[PBEsol] LuNi2B2C (lutetium nickel borocarbide) (I4/mmm): isotropic shear modulus = 79.5 GPa, tensile modulus (isotropic) = 212 GPa, effective isotropic Poisson ratio = 0.330, elastic constant C11 = 299 GPa, elastic constant C12 = 177 GPa, elastic constant C13 = 147 GPa; vs lab value: C11 293.9 GPa (77 K, ultrasonic phase method), C12 163.4 GPa (77 K, ultrasonic phase method)